crystal; space group; system; functional; remark; result; experimental value
Fe2Zr2Ta3; C2/m, monoclinic; (001) plane strained biaxially by +1.2%; HSE; -; average volume per atom 17.6 Å³/atom; -
Ag2YGaGeO6; C2; at 1.5 GPa; CHGNet 0.3.0 (machine-learned potential); -; average volume per atom 14.5 Å³/atom; -
CuAgNiCo; Pmm2, orthorhombic; -; GGA-PBEsol; -; "lattice parameter a 2.571 Å; cell parameter along the b axis 4.287 Å; cell length c 4.459 Å; theoretical density 9.763 g/cm³; mean distance to the closest neighbouring atom 2.513 Å; shortest Cu–neighbor distance in the first coordination shell 2.566 Å"; -
Al4NP2As; P3m1; -; PET-MAD-S 1.6 (machine-learned potential); -; average volume per atom 18.4 Å³/atom; -
Cd3MgO4; Cmmm, orthorhombic; ordered variant in Immm; r2SCAN0; -; calculated bandgap 2.41 eV; -
Cd2Ag2ScLaSb4; P3m1, trigonal; -; HSE; -; "theoretical density 6.853 g/cm³; mean distance to the closest neighbouring atom 2.905 Å; lattice parameter a 4.584 Å; cell length c 29.60 Å; Sb-site bond length averaged over the 7 nearest neighbours 2.994 Å"; -
Pd2Ag2Ba2Sb3; I-4m2, tetragonal; -; OFR2; -; formation enthalpy -0.66 eV/atom; -
TlCu7; Fm-3m, cubic; -; r2SCAN+SOC; -; average volume per atom 13.0 Å³/atom; -
W3Si5C8; P3m1, trigonal; -; r²SCAN; -; "theoretical density 7.218 g/cm³; mean distance to the closest neighbouring atom 1.921 Å; lattice parameter a 3.093 Å; cell length c 21.88 Å; W-site bond length averaged over the 4 nearest neighbours 2.057 Å"; -
Cu2UP2O10; C2/m, monoclinic; (010) plane strained biaxially by +3%; SevenNet-0 (machine-learned potential); -; average volume per atom 14.1 Å³/atom; -
VS2H; R3m, rhombohedral; +2% uniaxial strain parallel to [1-100]; r²SCAN; doubtful; conduction-band effective mass 1.03 mₑ; -
AlCu4Mg3; I4/mmm, tetragonal; -; PET-MAD-S 1.6 (machine-learned potential); -; average volume per atom 14.5 Å³/atom; -
AlCuNi2; P4/mmm, tetragonal; -; WC; -; formation enthalpy -0.41 eV/atom; AlCuNi2 (alloy, Pm-3m): formation enthalpy = -155.6 kJ/mol (high-temperature direct reaction calorimetry)
Pb2SnS2Te; P3m1; -; PET-MAD-S 1.6 (machine-learned potential); -; formation enthalpy -0.54 eV/atom; -
BiCdBaBr; P4/nmm, tetragonal; -; r²SCAN; -; bulk modulus B_0 29 GPa; -
Co6MnTiSc4; P-3m1, trigonal; -; r²SCAN; doubtful; "theoretical density 6.046 g/cm³; mean distance to the closest neighbouring atom 2.577 Å; lattice parameter a 5.062 Å; cell length c 7.876 Å; Co-site bond length averaged over the 12 nearest neighbours 2.707 Å"; -
TaCu4Al3; P4/mmm; -; AM05; -; D(E) averaged from about 0.2 eV below to about 0.2 eV above E_F 0.242 states/eV per atom; -
PdRu3Sc4; P4/mmm, tetragonal; -; r²SCAN; -; D(E) averaged from about 0.4 eV below to about 0.4 eV above E_F 0.561 states/eV per atom; -
Co5Pd2Fe; I4/mmm, tetragonal; at p = 1.5 GPa; GGA-PBEsol; -; "reflectance at 589 nm 71.39 %; refractive index at a wavelength of 589 nm 2.495; extinction coefficient at 589 nm 4.762; refractive index at a wavelength of 193 nm 1.093; extinction coefficient at 193 nm 1.897"; -
Ga2Ir4Ca4SiGe; I4mm, tetragonal; -; r²SCAN; -; D(E) averaged from about 0.4 eV below to about 0.4 eV above E_F 0.397 states/eV per atom; -
ZrB12; Fm-3m; -; r2SCAN+D3(BJ); -; D(E) averaged from about 0.4 eV below to about 0.4 eV above E_F 0.095 states/eV per atom; -
TiTlLiF6; P312, trigonal; biaxially strained by +3% in the (0001) plane, cell otherwise fixed; EV93; -; calculated bandgap 3.92 eV; -
Ga2AlB2N5; R3m; at 3 GPa; LAK; -; conduction-band effective mass 0.44 mₑ; -
Ga2Ag2ScSr; P-3m1, trigonal; -; r2SCAN+rVV10; -; calculated bandgap 0.00 eV; -